zircon-type ZrSiO4, +1.5% (100) biaxial strain by PBEsol -> calculated E_gap 4.58 eV [measured: unstrained ZrSiO4 (I41/amd): band gap 7.1 eV (estimate from synchrotron-excited luminescence spectra)]
PbZnS2 in P-6m2, no. 187 by PBE (remark: doubtful) -> electron band mass 0.24 m0
AlGa2P2Sb in P3m1, no. 156 by SevenNet-0 (machine-learned potential) -> mean atomic volume 23.2 Å³ per atom
B2 AlRu in Pm-3m, no. 221 by LDA -> mean atomic volume 12.9 Å³ per atom [measured: volume 13.39 Å³/atom (diffraction)]
Ga4Al3P7 in R3m, +1% biaxial strain in the (0001) plane by PET-OMat-S (machine-learned potential) -> mean atomic volume 21.2 Å³ per atom
GaB4P5 in Cm, no. 8 by LAK -> electron band mass 0.31 m0
Mo3CrRb2O12 in R-3m, no. 166 by PBE+U -> mean atomic volume 15.0 Å³ per atom
rocksalt ZrN in Fm-3m, no. 225 by r2SCAN -> mean atomic volume 12.0 Å³ per atom [measured: volume 11.99 Å³/atom (diffraction)]
NbW7 in P-4m2, no. 115 by LAK (remark: doubtful) -> DOS within ~0.2 eV of E_F 0.458 states/eV per atom
InP in P6_3mc, no. 186, at the lattice parameters of InAs by PBE+D3(BJ) (remark: doubtful: the gap is so narrow that the bands may be crossed or inverted) -> calculated E_gap 0.08 eV [measured: InP (P63mc): band gap 1.42 eV (nanostructure, 300 K, photoluminescence)]
SiGe2C in P3m1, no. 156 by rev-vdW-DF2 -> E_form 0.65 eV atom⁻¹
infinite-layer CuSrO2 by AM05 -> E_form -1.85 eV atom⁻¹
TiSnPb2O6 in Pmm2, no. 25, +2.25% shear, axes [100] and [001] by HSE06 -> calculated E_gap 3.09 eV
Mg2Na2CS in P4mm, no. 99 by SevenNet-l3i5 (machine-learned potential) -> mean atomic volume 18.1 Å³ per atom
Cd2Zn2S3Se in P3m1 by GLLB-SC -> reciprocal of the direction-averaged inverse hole effective mass 0.415 m0
RbSn2As3O12 in R-3 by PBEsol -> electron band mass 0.42 m0
Bi2SnSe4 in Fmmm, no. 69 by LDA (remark: doubtful: it includes the strain energy of another functional's geometry) -> relative energy vs. I-4m2 ordering 34.95 meV per atom
Ta3Ti2C5 in C2/m, no. 12 by r2SCAN -> calculated E_gap 0.00 eV
ZnSc2SiO6 in P-6m2, no. 187 by MACE-MPA-0 (machine-learned potential) -> K_0 109 GPa
Li2GeTeO6 in R3, no. 146 by HSEsol -> calculated E_g^dir 3.179 eV [measured: band gap 4.65 eV (powder, diffuse reflectance)]
Ti4S7Se in P3m1, no. 156 by rev-vdW-DF2 -> mean atomic volume 19.5 Å³ per atom
Sc2O3 in Pbcn, no. 60, at the lattice parameters of Y2O3 by PBE -> electron band mass 1.86 m0
TaNbCSi in R3m, no. 160, at p = 5 GPa by r2SCAN -> DOS within ~0.2 eV of E_F 0.627 states/eV per atom, average electron speed at the Fermi level 5.161 10⁵ m/s
SnSSe in P2/m, no. 10, +2% [001] uniaxial strain by PBE+D3(BJ) (remark: doubtful) -> ε_∞ (isotropic average) 10.50, isotropically averaged refractive index n(λ → ∞) 3.240
VZrHfN3 in Imm2, no. 44 by SevenNet-l3i5 (machine-learned potential) -> arithmetic mean of the Voigt and Reuss shear moduli 104.0 GPa, Young's modulus (Voigt–Reuss–Hill average) 274.2 GPa, Hill-averaged Poisson ratio 0.318, polycrystalline P-wave velocity 6.547 km/s, polycrystalline shear wave velocity 3.383 km/s, Debye temperature (elastic) 506.4 K
GaInP2 in P-4m2, no. 115, at the lattice parameters of InGaAs2 by SevenNet-0 (machine-learned potential) -> wavenumber of the lowest-lying optical phonon at the Brillouin zone centre (negative if imaginary) 93.59 cm⁻¹
Ni5Pd in P-6m2, no. 187 by EAM (force field) -> elastic stiffness coefficient c44 46.39 GPa
PtSnS2Se2 in Pm, no. 6 by PBE+D3(BJ) -> arithmetic mean of the Voigt and Reuss shear moduli 28.56 GPa, Young's modulus (Voigt–Reuss–Hill average) 70.83 GPa, Hill-averaged Poisson ratio 0.240
Mg3GeO4 in Cm, no. 8 by rev-vdW-DF2 (remark: doubtful) -> reciprocal of the direction-averaged inverse hole effective mass 2.227 m0
Ti4WC5 in R-3m, no. 166, +1.2% [0001] uniaxial strain by PBE -> mean atomic volume 10.3 Å³ per atom
Ga4Te2SeS, two-dimensional crystal, uniaxial strain of +2% parallel to the shortest primitive vector by PBE -> calculated E_gap 1.44 eV
TaNb2B2 in P4/mbm, +3% biaxial strain in the (001) plane by vdW-DF-C09 -> DOS within ~0.2 eV of E_F 0.322 states/eV per atom